{"formula": "Ag4PdSn", "sg": "C2", "xc": "PBEsol", "volume [Å^3/atom]": 17}
{"formula": "Ti5Si3", "sg": "P63/mcm", "case": "C substituting for Si, 16.7% C", "xc": "LDA (VWN)", "N(E) within ~0.4 eV of EF [states/eV per atom]": 0.721}
{"formula": "Bi (11-20) surface", "sg": "P63/mmc, no. 194", "case": "10.7 Å thick film", "xc": "GAM", "remark": "doubtful", "N(E) within ~0.2 eV of EF [states/eV per atom]": 0.043}
{"formula": "YTi2Rh2", "sg": "I4/mmm, no. 139", "case": "neutral titanium monovacancy (V_Ti), simulation box of 25 atoms", "xc": "HSE06", "N(E) within ~0.4 eV of EF [states/eV per atom]": 0.731}
{"formula": "VMnIr2", "sg": "P4/mmm, no. 123", "case": "neutral iridium-on-vanadium antisite defect (Ir_V), simulation box of 32 atoms", "xc": "r2SCAN", "remark": "doubtful", "average outward displacement of the defect's nearest neighbors [angstrom]": -0.004, "maximum atomic displacement in the host lattice [angstrom]": 0.052}
{"formula": "NbVSi (001) surface", "sg": "Pnma, no. 62", "case": "15.7 Å thick film", "xc": "r2SCAN", "N(E) within ~0.2 eV of EF [states/eV per atom]": 0.558}
{"formula": "Mo2IrNiGe2 (001) surface", "sg": "P-4m2, no. 115", "case": "6.3 Å thick film", "xc": "r2SCAN", "N(E) within ~0.2 eV of EF [states/eV per atom]": 0.604, "spin polarization around the Fermi energy [%]": 35.17, "highest spin moment of any atom [Bohr magnetons]": 0.980}
{"formula": "YAl3C3", "sg": "P63/mmc, no. 194", "case": "germanium-on-aluminum substitution (Ge_Al) (3-fold site), substituted fraction x = 1/24", "xc": "LDA", "remark": "doubtful: it includes the strain energy of another functional's geometry", "substitution energy E_sub [eV]": 1.5}
{"formula": "Y3Pd2", "sg": "R-3", "case": "Zr substituting for Y (10-fold site), 1 in 18", "xc": "HSE06", "N(E) within ~0.4 eV of EF [states/eV per atom]": 0.808}
{"formula": "Nb6IrAu", "sg": "Pm-3", "xc": "SOGGA", "heat of formation [eV atom⁻¹]": -0.3}
{"formula": "Sc3Au2Cu (101) surface", "sg": "P4/mmm, no. 123", "case": "12.6 Å thick film", "xc": "r2SCAN+SOC", "work function φ [eV]": 3.5}
{"formula": "Co6SiGe2", "sg": "P-62m, no. 189", "case": "arsenic-on-germanium substitution (As_Ge), substituted fraction x = 1/6", "xc": "HSE06", "remark": "doubtful: it includes the strain energy of another functional's geometry", "substitution energy E_sub [eV]": -1.1}
{"formula": "K2UO4 (001) surface", "sg": "I4/mmm, no. 139", "case": "6.6 Å thick film", "xc": "PBEsol", "specific surface energy [J m⁻²]": 0.2}
{"formula": "La2Pt6Zn", "sg": "P-3m1, no. 164", "xc": "PET-OMAD-S (machine-learned potential)", "bulk modulus [GPa]": 147}
{"formula": "ScTaAu8", "sg": "P4/m, no. 83", "xc": "PBEsol", "bulk modulus [GPa]": 175}
{"formula": "kesterite Cu2ZnSnSe4", "sg": "I-4, no. 82", "case": "platinum-on-tin substitution (Pt_Sn), substituted fraction x = 1/5", "xc": "LDA", "remark": "doubtful: it includes the strain energy of another functional's geometry", "substitution energy E_sub [eV]": 1.6}
{"formula": "Mg2Pt3Al (010) surface", "sg": "Cmmm, no. 65", "case": "12.3 Å thick film", "xc": "HSE06", "remark": "doubtful: it includes the strain energy of another functional's geometry", "specific surface energy [J m⁻²]": 1.7}
{"formula": "VNiGa2", "sg": "P4/mmm", "xc": "PBEsol", "bulk modulus [GPa]": 173}
{"formula": "Chevrel-phase Mo6SnSe8", "xc": "PBEsol", "N(E) within ~0.4 eV of EF [states/eV per atom]": 0.485}
{"formula": "chernovite-(Y) (YAsO4)", "experiment": "volume 12.40 Å³/atom (diffraction)", "xc": "LDA", "volume [Å^3/atom]": 13}
{"formula": "Nb2CuZn3", "sg": "P63/mmc, no. 194", "xc": "vdW-DF-cx", "N(E) within ~0.4 eV of EF [states/eV per atom]": 0.861}
{"formula": "Y5Co2Pt", "sg": "Fmmm, no. 69", "case": "iron-on-cobalt substitution (Fe_Co), substituted fraction x = 1/8", "xc": "BLYP", "N(E) within ~0.4 eV of EF [states/eV per atom]": 0.926}
{"formula": "Ca2Au3InAl4", "sg": "P-4m2, no. 115", "case": "neutral indium-on-gold antisite defect (In_Au) (4-fold site), pure-element reservoirs, 30-atom supercell", "xc": "BEEF-vdW", "remark": "doubtful: it includes the strain energy of another functional's geometry", "E_form [eV]": 1.0}
{"formula": "PbCdSn2Te4", "sg": "Pmmm, no. 47", "xc": "r2SCAN", "heat of formation [eV atom⁻¹]": -0.4}
{"formula": "MgZnSi2N4", "sg": "I-4", "xc": "PBEsol+D3(BJ)", "remark": "doubtful: it includes the strain energy of another functional's geometry", "E_mix (ref. ZnSiN2 and MgSiN2, both I-42d) [meV per atom]": -2.176}
{"formula": "In7P6As", "sg": "Cm, no. 8", "xc": "GFN1-xTB (tight binding)", "bulk modulus [GPa]": 66}
{"formula": "LiAl4InS4Se4", "sg": "P-42m, no. 111", "xc": "PET-OMAD-S (machine-learned potential)", "bulk modulus [GPa]": 34}
{"formula": "AgCu7", "sg": "P2/m, no. 10", "case": "gold-on-copper substitution (Au_Cu) (site 5 of 5), substituted fraction x = 1/28", "xc": "r2SCAN", "substitution energy E_sub [eV]": -0.1}
{"formula": "AgAu3Sn4Sb4", "sg": "P-43m, no. 215", "xc": "r2SCAN", "volume [Å^3/atom]": 26}
{"formula": "K2YScTe8", "sg": "P422, no. 89", "xc": "r2SCAN", "bulk modulus [GPa]": 30}
{"formula": "InGaS2", "sg": "P63mc, no. 186", "xc": "PET-OMAD-S+D3(BJ) (machine-learned potential)", "bulk modulus [GPa]": 41}
{"formula": "PtAg2", "sg": "P-3m1, no. 164", "xc": "PBEsol", "N(E) within ~0.2 eV of EF [states/eV per atom]": 0.353, "average band velocity magnitude at EF [10⁵ m/s]": 8.934}